Relaxed structures from a DFT study of Co on Dy's site in Dy2O3 (Ia-3)

They can include metastable forms and reference structures, such as a clean host or a free molecule. Learned potentials proposed many of the starting structures, and made any amorphous part.

A periodic cell (CoDy31O48), relaxed in r2SCAN:
80
Lattice="0 0 -10.5989 0 10.5989 0 10.5989 0 0" pbc="T T T"
Dy 8.015 2.227 -10.574
Dy 2.621 2.962 -10.566
O 9.241 9.31 -9.727
O 3.837 1.381 -9.555
O 6.821 3.917 -9.558
O 1.494 6.713 -9.571
O 9.733 1.348 -9.317
O 1.044 3.838 -9.221
O 6.355 6.82 -9.245
O 4.198 9.113 -9.235
O 1.284 9.73 -9.249
O 6.712 1.029 -9.105
O 3.924 4.251 -9.099
O 9.232 6.401 -9.116
Dy 0.024 8.017 -8.374
Dy 5.322 2.654 -8.296
Dy 2.96 0.034 -7.98
Dy 7.619 5.314 -7.962
Dy 8.37 10.573 -8.018
Dy 2.303 5.322 -7.946
Dy 0.034 2.622 -7.64
Dy 5.284 7.96 -7.622
O 1.381 1.046 -6.763
O 9.242 4.242 -6.823
O 3.922 6.356 -6.791
O 6.682 9.556 -6.825
O 4.249 1.501 -6.676
O 6.355 3.812 -6.679
O 1.042 6.822 -6.685
O 9.568 9.103 -6.715
O 9.113 1.367 -6.404
O 1.5 3.924 -6.351
O 6.786 6.676 -6.358
O 3.778 9.242 -6.359
Dy -0.001 -0.001 -5.302
Dy 5.298 0 -5.302
Dy 2.654 2.305 -5.276
Dy 7.959 2.98 -5.318
Dy -0.001 5.299 -5.302
Dy 5.298 5.299 -5.302
Dy 2.638 7.619 -5.288
Dy 7.943 8.293 -5.326
O 9.095 6.672 -4.254
O 6.819 1.357 -4.245
O 3.81 3.924 -4.246
O 1.484 9.233 -4.202
O 1.029 1.495 -3.887
O 9.555 3.775 -3.919
O 4.242 6.787 -3.926
O 6.347 9.097 -3.928
O 3.915 1.042 -3.779
O 6.675 4.243 -3.814
O 1.355 6.357 -3.781
O 9.217 9.553 -3.841
Dy 5.312 2.639 -2.983
Dy 10.562 7.976 -2.965
Dy 8.295 5.275 -2.657
Dy 2.225 0.025 -2.583
Dy 2.977 5.284 -2.641
Dy 7.637 10.563 -2.625
Dy 5.274 7.944 -2.308
Dy 10.572 2.583 -2.23
O 1.364 4.198 -1.487
O 6.673 6.347 -1.505
O 3.886 9.57 -1.498
O 9.309 0.873 -1.356
O 6.4 1.486 -1.368
O 4.241 3.779 -1.359
O 9.552 6.761 -1.384
O 0.873 9.242 -1.292
O 9.102 3.885 -1.031
O 3.774 6.683 -1.045
O 6.76 9.217 -1.049
O 1.348 1.286 -0.869
Dy 5.298 -0.001 -0.002
Dy 5.298 5.3 -0.003
Dy 10.597 5.299 -0.002
Dy 7.975 7.636 -0.037
Dy 2.581 8.372 -0.029
Co 10.594 10.595 -0.005

A periodic cell (CoDy31O48, atomic moments summing to 2 μB), relaxed in r2SCAN with forces of up to 0.16 eV/Å left:
80
Lattice="0 0 -10.5989 0 10.5989 0 10.5989 0 0" pbc="T T T"
Dy 2.632 2.973 -10.581
O 9.185 9.261 -9.666
O 3.832 1.379 -9.554
O 6.821 3.912 -9.565
O 1.494 6.7 -9.569
O 9.745 1.319 -9.345
O 1.045 3.827 -9.224
O 6.35 6.808 -9.237
O 4.22 9.109 -9.233
O 1.326 9.655 -9.173
O 6.72 1.032 -9.114
O 3.93 4.251 -9.096
O 9.229 6.375 -9.114
Dy 5.325 2.651 -8.3
Dy 0.018 7.992 -8.349
Dy 2.974 0.022 -7.967
Dy 7.616 5.304 -7.963
Dy 8.353 10.556 -8.01
Dy 2.306 5.318 -7.949
Dy 0.041 2.622 -7.64
Dy 5.287 7.953 -7.616
O 1.383 1.044 -6.769
O 9.244 4.238 -6.823
O 3.92 6.354 -6.787
O 6.68 9.553 -6.82
O 4.257 1.504 -6.674
O 6.354 3.808 -6.678
O 1.043 6.811 -6.678
O 9.566 9.097 -6.697
O 9.117 1.366 -6.412
O 1.495 3.918 -6.357
O 6.791 6.671 -6.355
O 3.783 9.238 -6.35
Dy -0.001 -0.001 -5.302
Dy 5.299 0 -5.303
Dy 2.656 2.305 -5.284
Dy 7.959 2.979 -5.321
Dy -0.001 5.299 -5.302
Dy 5.298 5.299 -5.302
Dy 2.637 7.619 -5.284
Dy 7.94 8.293 -5.319
O 6.813 1.361 -4.254
O 3.806 3.927 -4.25
O 9.102 6.68 -4.248
O 1.481 9.232 -4.191
O 1.03 1.501 -3.906
O 9.552 3.788 -3.926
O 4.242 6.79 -3.925
O 6.339 9.096 -3.93
O 3.917 1.044 -3.784
O 6.676 4.244 -3.817
O 1.353 6.36 -3.78
O 9.213 9.554 -3.834
Dy 5.308 2.644 -2.988
Dy 10.556 7.976 -2.965
Dy 8.29 5.282 -2.655
Dy 2.243 0.043 -2.593
Dy 2.98 5.293 -2.641
Dy 7.622 10.577 -2.637
Dy 10.579 2.606 -2.255
Dy 5.272 7.947 -2.303
O 1.367 4.224 -1.49
O 6.665 6.345 -1.507
O 3.876 9.566 -1.491
O 9.27 0.943 -1.432
O 6.376 1.49 -1.371
O 4.247 3.79 -1.366
O 9.552 6.772 -1.379
O 0.853 9.278 -1.26
O 9.102 3.899 -1.037
O 3.774 6.685 -1.04
O 6.765 9.219 -1.05
O 1.41 1.336 -0.936
Dy 5.298 0 -0.003
Co 10.598 0 -0.002
Dy 8.006 2.233 -0.006
Dy 5.297 5.299 -0.002
Dy 10.597 5.299 -0.002
Dy 7.963 7.625 -0.023
Dy 2.59 8.365 0.001

A periodic cell (CoDy31O48, atomic moments summing to 3.9 μB), relaxed in r2SCAN with forces of up to 0.19 eV/Å left:
80
Lattice="0 0 -10.5989 0 10.5989 0 10.5989 0 0" pbc="T T T"
Dy 2.634 2.975 -10.584
Dy 2.596 8.356 -10.598
O 3.833 1.378 -9.553
O 6.819 3.912 -9.565
O 1.495 6.696 -9.567
O 9.162 9.243 -9.634
O 9.735 1.338 -9.341
O 1.043 3.822 -9.225
O 6.348 6.805 -9.236
O 4.223 9.105 -9.234
O 1.337 9.633 -9.151
O 6.719 1.033 -9.114
O 3.932 4.254 -9.094
O 9.228 6.363 -9.115
Dy 5.322 2.651 -8.3
Dy 0.011 7.987 -8.341
Dy 2.975 0.02 -7.966
Dy 7.615 5.303 -7.962
Dy 8.344 10.556 -8.001
Dy 2.306 5.316 -7.95
Dy 0.036 2.627 -7.633
Dy 5.291 7.952 -7.616
O 1.381 1.044 -6.773
O 9.242 4.24 -6.819
O 3.921 6.353 -6.789
O 6.681 9.555 -6.819
O 4.259 1.504 -6.671
O 6.354 3.807 -6.678
O 1.045 6.808 -6.676
O 9.565 9.098 -6.69
O 9.114 1.367 -6.407
O 1.494 3.919 -6.356
O 6.791 6.672 -6.353
O 3.787 9.236 -6.35
Dy 5.298 -0.001 -5.302
Dy 10.597 0 -5.302
Dy 2.655 2.306 -5.288
Dy 7.958 2.981 -5.317
Dy 5.298 5.299 -5.303
Dy 10.597 5.299 -5.302
Dy 2.638 7.618 -5.286
Dy 7.942 8.292 -5.317
O 6.808 1.363 -4.255
O 3.805 3.927 -4.25
O 9.102 6.679 -4.248
O 1.482 9.232 -4.198
O 1.032 1.5 -3.913
O 9.552 3.791 -3.928
O 4.243 6.79 -3.926
O 6.338 9.094 -3.933
O 3.915 1.044 -3.784
O 6.675 4.245 -3.815
O 1.355 6.358 -3.785
O 9.215 9.553 -3.83
Dy 5.306 2.647 -2.988
Dy 10.562 7.971 -2.971
Dy 8.29 5.282 -2.654
Dy 2.253 0.041 -2.602
Dy 2.981 5.295 -2.641
Dy 7.621 10.58 -2.639
Dy 10.584 2.611 -2.263
Dy 5.273 7.947 -2.304
O 9.26 0.965 -1.453
O 1.369 4.234 -1.49
O 6.664 6.344 -1.51
O 3.878 9.566 -1.489
O 6.373 1.493 -1.37
O 4.248 3.792 -1.368
O 9.553 6.777 -1.379
O 0.862 9.26 -1.263
O 6.765 9.22 -1.052
O 1.434 1.355 -0.969
O 9.102 3.903 -1.036
O 3.778 6.686 -1.038
Co -0.001 0.001 -0.002
Dy 5.299 -0.001 -0.002
Dy 8 2.242 -0.007
Dy -0.001 5.299 -0.003
Dy 5.298 5.299 -0.003
Dy 7.962 7.623 -0.019

A periodic cell (CoDy31O48, charge +2, atomic moments summing to 2 μB), relaxed in r2SCAN with forces of up to 0.17 eV/Å left:
80
Lattice="0 0 -10.5989 0 10.5989 0 10.5989 0 0" pbc="T T T"
Dy 7.98 2.249 -10.573
Dy 2.647 2.982 -10.542
O 9.308 9.36 -9.806
O 3.837 1.38 -9.562
O 6.828 3.91 -9.564
O 1.492 6.731 -9.568
O 9.806 1.286 -9.364
O 1.234 9.808 -9.314
O 1.038 3.838 -9.221
O 6.354 6.82 -9.25
O 4.162 9.111 -9.239
O 6.73 1.031 -9.107
O 3.916 4.244 -9.107
O 9.235 6.435 -9.114
Dy 0.026 7.982 -8.351
Dy 5.33 2.661 -8.291
Dy 2.981 0.058 -7.953
Dy 7.62 5.32 -7.955
Dy 8.349 10.569 -7.982
Dy 2.31 5.332 -7.942
Dy 0.056 2.647 -7.62
Dy 5.277 7.952 -7.624
O 1.38 1.04 -6.764
O 9.246 4.244 -6.823
O 3.917 6.359 -6.788
O 6.688 9.56 -6.83
O 4.243 1.494 -6.684
O 6.357 3.814 -6.683
O 1.037 6.827 -6.692
O 9.565 9.103 -6.73
O 9.11 1.363 -6.437
O 1.493 3.918 -6.358
O 6.784 6.68 -6.361
O 3.778 9.247 -6.358
Dy -0.001 -0.001 -5.303
Dy 5.298 0 -5.301
Dy 2.659 2.311 -5.27
Dy 7.951 2.978 -5.322
Dy 5.298 5.299 -5.302
Dy 10.597 5.299 -5.302
Dy 2.645 7.622 -5.282
Dy 7.937 8.286 -5.332
O 6.82 1.352 -4.245
O 3.812 3.919 -4.243
O 9.103 6.68 -4.246
O 1.487 9.236 -4.168
O 1.032 1.495 -3.872
O 9.56 3.77 -3.911
O 4.238 6.785 -3.922
O 6.353 9.104 -3.92
O 3.908 1.038 -3.774
O 6.678 4.24 -3.817
O 1.35 6.356 -3.782
O 9.217 9.558 -3.84
Dy 5.318 2.646 -2.98
Dy 10.541 7.952 -2.982
Dy 8.285 5.268 -2.662
Dy 2.246 0.027 -2.621
Dy 2.975 5.279 -2.649
Dy 7.616 10.541 -2.65
Dy 10.569 2.616 -2.253
Dy 5.267 7.938 -2.315
O 1.362 4.162 -1.49
O 6.678 6.354 -1.498
O 3.868 9.567 -1.498
O 6.434 1.488 -1.365
O 4.241 3.778 -1.355
O 9.557 6.759 -1.383
O 9.362 0.792 -1.29
O 0.797 9.307 -1.243
O 9.104 3.868 -1.035
O 3.769 6.689 -1.041
O 6.759 9.218 -1.043
O 1.285 1.236 -0.792
Dy 7.95 7.617 -0.061
Co 0.001 0 0.001
Dy 5.298 -0.001 -0.003
Dy 5.298 5.299 -0.003
Dy 10.598 5.299 -0.003
Dy 2.616 8.348 -0.033

A periodic cell (CoDy31O48, charge +2, atomic moments summing to 3.8 μB), relaxed in r2SCAN with forces of up to 0.14 eV/Å left:
80
Lattice="0 0 -10.5989 0 10.5989 0 10.5989 0 0" pbc="T T T"
Co 10.595 0.009 -10.593
Dy 7.951 2.296 -10.529
Dy 2.655 2.996 -10.526
O 9.347 9.434 -9.861
O 3.821 1.385 -9.571
O 6.808 3.929 -9.551
O 1.49 6.735 -9.561
O 1.208 9.849 -9.355
O 6.354 6.827 -9.254
O 9.597 1.486 -9.224
O 1.044 3.846 -9.217
O 4.158 9.123 -9.233
O 6.677 1.036 -9.092
O 3.909 4.248 -9.115
O 9.233 6.461 -9.109
Dy 5.316 2.664 -8.28
Dy 0.032 7.975 -8.339
Dy 8.331 0.043 -7.956
Dy 2.994 0.067 -7.951
Dy 2.307 5.324 -7.936
Dy 7.614 5.327 -7.945
Dy 0.021 2.664 -7.611
Dy 5.278 7.964 -7.623
O 1.37 1.038 -6.776
O 9.233 4.262 -6.807
O 3.922 6.355 -6.797
O 9.556 9.124 -6.758
O 6.681 9.568 -6.822
O 4.235 1.494 -6.685
O 6.35 3.817 -6.681
O 1.03 6.836 -6.701
O 9.101 1.37 -6.366
O 6.78 6.686 -6.363
O 3.781 9.245 -6.362
O 1.508 3.933 -6.336
Dy 5.298 -0.001 -5.301
Dy 10.597 -0.001 -5.302
Dy 2.656 2.306 -5.265
Dy 7.939 2.989 -5.31
Dy 5.298 5.299 -5.303
Dy 10.596 5.299 -5.302
Dy 2.657 7.61 -5.294
Dy 7.941 8.29 -5.337
O 9.088 6.663 -4.268
O 6.817 1.353 -4.242
O 3.815 3.912 -4.241
O 1.495 9.229 -4.24
O 9.566 3.762 -3.902
O 4.246 6.78 -3.924
O 6.362 9.104 -3.919
O 3.916 1.03 -3.781
O 1.041 1.472 -3.845
O 6.673 4.243 -3.807
O 1.363 6.335 -3.799
O 9.227 9.56 -3.829
Dy 5.318 2.633 -2.981
Dy 10.576 7.935 -2.991
Dy 2.982 5.271 -2.659
Dy 8.289 5.275 -2.668
Dy 7.605 10.531 -2.652
Dy 2.265 10.551 -2.648
Dy 10.563 2.623 -2.266
Dy 5.282 7.934 -2.326
O 1.363 4.136 -1.495
O 6.687 6.351 -1.489
O 3.921 9.562 -1.512
O 6.437 1.477 -1.371
O 4.242 3.772 -1.35
O 9.551 6.752 -1.387
O 1.007 9.106 -1.383
O 9.384 0.757 -1.252
O 3.79 6.67 -1.053
O 9.107 3.864 -1.042
O 6.775 9.213 -1.034
O 1.245 1.163 -0.737
Dy 7.942 7.605 -0.077
Dy 2.645 8.301 -0.077
Dy 5.298 0 -0.003
Dy 5.299 5.299 -0.003
Dy 10.598 5.299 -0.003

A periodic cell (CoDy31O48, charge +4), relaxed in r2SCAN with forces of up to 0.27 eV/Å left:
80
Lattice="0 0 -10.5989 0 10.5989 0 10.5989 0 0" pbc="T T T"
Co 10.367 0.243 -10.592
Dy 7.914 2.311 -10.592
Dy 2.85 8.168 -10.583
Dy 2.637 2.986 -10.547
O 9.222 9.506 -9.797
O 1.169 9.733 -9.763
O 3.825 1.378 -9.571
O 6.812 3.921 -9.555
O 1.514 6.72 -9.546
O 9.717 1.423 -9.367
O 6.343 6.815 -9.257
O 1.037 3.837 -9.218
O 4.207 9.103 -9.194
O 6.704 1.056 -9.106
O 3.912 4.253 -9.124
O 9.234 6.458 -9.108
Dy 0.005 7.936 -8.358
Dy 5.32 2.675 -8.288
Dy 8.304 0.003 -7.951
Dy 3.077 0.08 -7.909
Dy 2.318 5.317 -7.933
Dy 7.623 5.322 -7.949
Dy 0.056 2.652 -7.608
Dy 5.306 7.931 -7.596
O 1.386 0.962 -6.825
O 9.247 4.237 -6.836
O 3.912 6.359 -6.775
O 9.583 9.112 -6.75
O 6.692 9.566 -6.813
O 4.252 1.471 -6.685
O 6.359 3.814 -6.689
O 1.03 6.838 -6.704
O 9.137 1.357 -6.4
O 1.496 3.891 -6.362
O 6.798 6.675 -6.352
O 3.788 9.244 -6.329
Dy 2.656 2.303 -5.276
Dy 7.95 2.973 -5.328
Dy 0.004 5.277 -5.331
Dy 5.305 5.285 -5.305
Dy 2.651 7.623 -5.264
Dy 7.955 8.29 -5.348
Dy 0.014 10.591 -5.285
Dy 5.313 10.587 -5.279
O 6.813 1.351 -4.253
O 3.814 3.895 -4.264
O 9.127 6.679 -4.263
O 1.507 9.221 -4.012
O 1.055 1.491 -3.875
O 9.555 3.782 -3.932
O 4.239 6.769 -3.934
O 6.373 9.092 -3.934
O 3.901 1.023 -3.755
O 6.682 4.244 -3.815
O 1.352 6.321 -3.813
O 9.236 9.541 -3.823
Dy 5.325 2.646 -2.989
Dy 10.515 7.852 -3.047
Dy 2.982 5.242 -2.675
Dy 8.281 5.27 -2.668
Dy 7.603 10.546 -2.669
Dy 2.318 0.068 -2.594
Dy 5.299 7.92 -2.356
Dy 10.559 2.656 -2.287
O 1.355 4.182 -1.5
O 6.71 6.369 -1.501
O 3.873 9.511 -1.479
O 6.396 1.484 -1.375
O 4.235 3.755 -1.369
O 9.584 6.8 -1.38
O 9.269 0.86 -1.315
O 3.844 6.62 -1.078
O 6.76 9.22 -1.06
O 9.094 3.899 -1.049
O 1.165 1.287 -0.797
O 0.886 9.333 -0.594
Dy 7.94 7.635 -0.059
Dy 5.311 0.013 -0.007
Dy 0.002 5.297 -0.012
Dy 5.332 5.264 -0.029

A periodic cell (CoDy31O48, charge +4, atomic moments summing to 3.7 μB), relaxed in r2SCAN with forces of up to 0.14 eV/Å left:
80
Lattice="0 0 -10.5989 0 10.5989 0 10.5989 0 0" pbc="T T T"
Co 0.001 0.002 -10.598
Dy 7.974 2.256 -10.573
Dy 2.648 2.982 -10.537
O 9.321 9.375 -9.834
O 3.836 1.382 -9.561
O 6.827 3.906 -9.56
O 1.494 6.732 -9.567
O 9.836 1.274 -9.379
O 1.221 9.835 -9.325
O 1.039 3.836 -9.219
O 6.354 6.817 -9.25
O 4.157 9.11 -9.239
O 6.732 1.033 -9.106
O 3.917 4.243 -9.11
O 9.234 6.44 -9.112
Dy 5.332 2.655 -8.289
Dy 0.027 7.974 -8.344
Dy 2.982 0.064 -7.952
Dy 7.63 5.323 -7.958
Dy 8.34 10.569 -7.976
Dy 2.312 5.333 -7.946
Dy 0.063 2.649 -7.618
Dy 5.272 7.954 -7.634
O 1.381 1.041 -6.764
O 9.245 4.244 -6.819
O 3.917 6.362 -6.785
O 6.691 9.556 -6.832
O 4.243 1.492 -6.683
O 6.36 3.816 -6.683
O 1.04 6.828 -6.694
O 9.563 9.102 -6.735
O 9.109 1.363 -6.444
O 1.491 3.918 -6.358
O 6.781 6.679 -6.366
O 3.781 9.247 -6.357
Dy -0.001 -0.001 -5.303
Dy 5.299 0.001 -5.302
Dy 2.653 2.313 -5.268
Dy 7.954 2.967 -5.327
Dy 5.298 5.299 -5.302
Dy 10.598 5.299 -5.301
Dy 2.642 7.631 -5.278
Dy 7.943 8.284 -5.334
O 6.817 1.352 -4.246
O 3.815 3.919 -4.239
O 9.105 6.678 -4.247
O 1.488 9.236 -4.161
O 1.032 1.495 -3.869
O 9.555 3.769 -3.909
O 4.235 6.782 -3.922
O 6.353 9.107 -3.922
O 3.906 1.042 -3.773
O 6.678 4.236 -3.82
O 1.351 6.356 -3.784
O 9.216 9.558 -3.841
Dy 5.323 2.643 -2.97
Dy 10.532 7.95 -2.984
Dy 8.283 5.267 -2.658
Dy 7.617 10.534 -2.651
Dy 2.256 0.028 -2.627
Dy 2.965 5.275 -2.647
Dy 10.568 2.624 -2.261
Dy 5.266 7.944 -2.317
O 1.361 4.158 -1.492
O 6.677 6.354 -1.494
O 3.865 9.565 -1.499
O 6.44 1.489 -1.365
O 4.243 3.783 -1.355
O 9.557 6.76 -1.384
O 9.374 0.767 -1.28
O 0.767 9.321 -1.227
O 9.101 3.866 -1.037
O 3.768 6.692 -1.046
O 6.76 9.217 -1.043
O 1.274 1.222 -0.764
Dy 7.949 7.617 -0.068
Dy 5.298 0 -0.003
Dy 5.298 5.3 -0.002
Dy 10.597 5.298 -0.002
Dy 2.622 8.341 -0.032

A periodic cell (CoDy31O48, charge -2, atomic moments summing to 2 μB), relaxed in r2SCAN with forces of up to 0.13 eV/Å left:
80
Lattice="0 0 -10.5989 0 10.5989 0 10.5989 0 0" pbc="T T T"
Dy 2.634 2.978 -10.586
Dy 10.597 5.287 -10.595
Dy 7.951 7.609 -10.584
Dy 2.647 8.27 -10.588
Co 0.938 0.011 -10.518
O 3.843 1.392 -9.561
O 6.783 3.907 -9.577
O 1.492 6.649 -9.559
O 8.918 9.089 -9.372
O 1.062 3.809 -9.209
O 6.326 6.765 -9.225
O 4.27 9.098 -9.225
O 6.648 1.008 -9.124
O 9.401 1.663 -9.115
O 3.933 4.255 -9.094
O 9.22 6.273 -9.111
O 1.375 9.444 -9.01
Dy 5.32 2.627 -8.314
Dy 10.539 7.963 -8.309
Dy 2.969 0.009 -7.994
Dy 8.325 0.027 -7.998
Dy 2.303 5.304 -7.951
Dy 7.605 5.262 -7.968
Dy 10.583 2.641 -7.613
Dy 5.318 7.96 -7.61
O 1.381 1.047 -6.794
O 9.224 4.267 -6.769
O 3.938 6.345 -6.799
O 6.678 9.562 -6.79
O 4.253 1.497 -6.683
O 6.347 3.788 -6.668
O 1.042 6.791 -6.673
O 9.581 9.104 -6.631
O 6.809 6.662 -6.353
O 3.799 9.227 -6.36
O 9.13 1.379 -6.277
O 1.513 3.946 -6.322
Dy 2.647 2.297 -5.305
Dy 7.964 2.989 -5.283
Dy 0.002 5.311 -5.293
Dy 5.307 5.296 -5.303
Dy 2.64 7.612 -5.315
Dy 7.963 8.3 -5.304
Dy 0.002 10.597 -5.294
Dy 5.298 10.595 -5.317
O 6.77 1.374 -4.274
O 3.807 3.926 -4.263
O 9.103 6.675 -4.251
O 1.501 9.222 -4.266
O 6.328 9.081 -3.958
O 1.054 1.494 -3.939
O 9.564 3.824 -3.924
O 4.251 6.79 -3.941
O 3.921 1.033 -3.817
O 6.672 4.251 -3.797
O 1.378 6.351 -3.798
O 9.227 9.541 -3.797
Dy 5.287 2.63 -2.997
Dy 0.01 7.972 -2.955
Dy 7.609 0.009 -2.651
Dy 2.993 5.295 -2.647
Dy 8.303 5.306 -2.643
Dy 2.305 10.576 -2.627
Dy 10.592 2.624 -2.304
Dy 5.31 7.942 -2.319
O 9.095 1.224 -1.693
O 1.389 4.277 -1.48
O 6.658 6.319 -1.513
O 3.963 9.536 -1.524
O 6.275 1.467 -1.387
O 4.246 3.796 -1.378
O 9.556 6.801 -1.367
O 1.147 9.043 -1.396
O 1.537 1.425 -1.121
O 3.813 6.658 -1.051
O 6.801 9.205 -1.066
O 9.105 3.965 -1.034
Dy 8.005 2.269 -0.033
Dy 5.305 5.278 -0.009
Dy 5.305 10.586 -0.016

A periodic cell (CoDy31O48, charge -4), relaxed in r2SCAN with forces of up to 0.16 eV/Å left:
80
Lattice="0 0 -10.5989 0 10.5989 0 10.5989 0 0" pbc="T T T"
Dy 5.328 0.006 -10.593
Dy 10.57 5.253 -10.597
Dy 7.94 7.581 -10.587
Dy 2.599 8.312 -10.56
Dy 2.476 2.926 -10.467
Co 0.317 1.39 -10.343
O 3.891 1.392 -9.565
O 6.806 3.897 -9.563
O 1.468 6.667 -9.594
O 8.86 9.032 -9.329
O 6.311 6.748 -9.222
O 4.327 9.134 -9.217
O 6.686 1.033 -9.099
O 9.468 1.476 -9.147
O 1.04 4.038 -9.084
O 3.938 4.265 -9.058
O 9.195 6.256 -9.132
O 1.507 9.317 -8.881
Dy 5.32 2.632 -8.311
Dy 10.553 7.976 -8.318
Dy 2.925 0.049 -8.021
Dy 7.613 5.262 -7.964
Dy 8.314 10.584 -7.974
Dy 2.308 5.363 -7.95
Dy 0.114 2.566 -7.707
Dy 5.321 7.98 -7.616
O 9.234 4.234 -6.812
O 3.961 6.383 -6.779
O 6.673 9.559 -6.768
O 1.405 1.025 -6.696
O 4.273 1.522 -6.657
O 6.351 3.794 -6.659
O 1.029 6.789 -6.674
O 9.576 9.099 -6.611
O 3.807 9.24 -6.352
O 9.13 1.372 -6.304
O 1.555 3.932 -6.314
O 6.808 6.659 -6.345
Dy 10.589 0.012 -5.265
Dy 2.649 2.29 -5.267
Dy 7.992 2.977 -5.297
Dy 0.009 5.258 -5.326
Dy 5.299 5.294 -5.298
Dy 2.635 7.619 -5.322
Dy 7.961 8.291 -5.301
Dy 5.281 10.597 -5.311
O 6.778 1.366 -4.281
O 9.105 6.651 -4.31
O 1.473 9.207 -4.322
O 3.809 3.934 -4.24
O 1.06 1.482 -3.91
O 9.56 3.817 -3.935
O 4.249 6.802 -3.926
O 6.317 9.069 -3.948
O 3.936 1.023 -3.797
O 6.658 4.244 -3.814
O 1.386 6.311 -3.839
O 9.209 9.517 -3.79
Dy 5.285 2.633 -2.971
Dy 0.022 7.924 -2.993
Dy 7.601 0.002 -2.653
Dy 8.276 5.311 -2.681
Dy 2.997 5.304 -2.604
Dy 2.292 10.529 -2.605
Dy 5.288 7.949 -2.288
Dy 0.031 2.616 -2.227
O 9.089 1.204 -1.735
O 1.394 4.319 -1.474
O 6.632 6.316 -1.524
O 1.272 8.848 -1.537
O 3.99 9.57 -1.489
O 6.316 1.479 -1.382
O 4.255 3.797 -1.38
O 9.521 6.808 -1.4
O 1.626 1.325 -1.143
O 8.993 4.023 -1.092
O 6.807 9.2 -1.064
O 3.824 6.669 -1.009
Dy 8.072 2.275 -0.052
Dy 5.284 5.244 -0.008

A periodic cell (CoDy31O48, charge -4, atomic moments summing to 1.8 μB), relaxed in r2SCAN with forces of up to 0.12 eV/Å left:
80
Lattice="0 0 -10.5989 0 10.5989 0 10.5989 0 0" pbc="T T T"
Dy 5.325 0.007 -10.594
Dy 2.567 2.93 -10.557
Dy 0.01 5.324 -10.597
O 3.896 1.409 -9.583
O 6.777 3.932 -9.584
O 1.5 6.684 -9.56
Co 0.316 0.371 -9.418
O 8.888 9.079 -9.38
O 9.471 1.577 -9.258
O 6.319 6.782 -9.255
O 1.015 3.894 -9.196
O 3.911 4.313 -9.195
O 4.273 9.136 -9.236
O 6.679 1.051 -9.106
O 9.215 6.304 -9.125
O 1.395 9.469 -9.057
Dy 5.246 2.714 -8.274
Dy 10.55 7.968 -8.315
Dy 8.306 0.007 -7.983
Dy 2.956 0.083 -8.021
Dy 7.618 5.272 -7.976
Dy 2.334 5.243 -7.905
Dy 0.093 2.556 -7.644
Dy 5.296 7.975 -7.634
O 9.22 4.256 -6.816
O 3.914 6.431 -6.833
O 6.679 9.543 -6.794
O 4.32 1.412 -6.704
O 6.431 3.776 -6.69
O 1.024 6.777 -6.688
O 1.457 1.012 -6.647
O 9.555 9.054 -6.616
O 6.773 6.645 -6.386
O 3.791 9.225 -6.358
O 9.134 1.374 -6.334
O 1.412 3.905 -6.302
Dy 5.204 5.206 -5.399
Dy 0.006 0.002 -5.288
Dy 2.713 2.334 -5.349
Dy 7.98 2.977 -5.306
Dy 10.569 5.284 -5.333
Dy 2.627 7.617 -5.337
Dy 7.933 8.262 -5.313
Dy 5.282 10.572 -5.325
O 6.778 1.357 -4.287
O 9.06 6.642 -4.275
O 1.463 9.208 -4.329
O 3.779 3.926 -4.164
O 1.016 1.498 -3.958
O 4.221 6.787 -3.958
O 6.326 9.067 -3.957
O 9.553 3.819 -3.928
O 3.932 1.026 -3.841
O 6.65 4.218 -3.824
O 1.357 6.319 -3.837
O 9.203 9.524 -3.799
Dy 5.265 2.631 -2.984
Dy 0.009 7.942 -3.002
Dy 7.612 0.011 -2.668
Dy 8.278 5.282 -2.665
Dy 2.971 5.307 -2.627
Dy 2.292 10.576 -2.64
Dy 0.035 2.606 -2.305
Dy 5.288 7.945 -2.336
O 9.076 1.251 -1.722
O 1.365 4.314 -1.466
O 6.646 6.33 -1.548
O 1.252 8.892 -1.542
O 3.985 9.577 -1.514
O 6.292 1.478 -1.388
O 4.246 3.797 -1.374
O 9.528 6.805 -1.399
O 1.684 1.49 -1.274
O 3.815 6.688 -1.056
O 6.803 9.211 -1.079
O 9.09 3.983 -1.026
Dy 7.969 2.291 -0.058
Dy 5.281 5.279 -0.034
Dy 7.938 7.605 -0.01
Dy 2.62 8.301 -0.013
